DFT results

r2SCAN+rVV10 gives rock salt PbSe (non-spin-polarized) an average volume per atom of 28.9 Å^3/atom. In the lab, PbSe (Fm-3m) shows a volume of 28.71 Å³/atom (diffraction).
r2SCAN+rVV10 predicts that rhombohedral HoH₂I(0001) surface in R3̄m, No. 166 (remark: 4f levels left out) has an E_vac − E_VBM of 5.14 eV.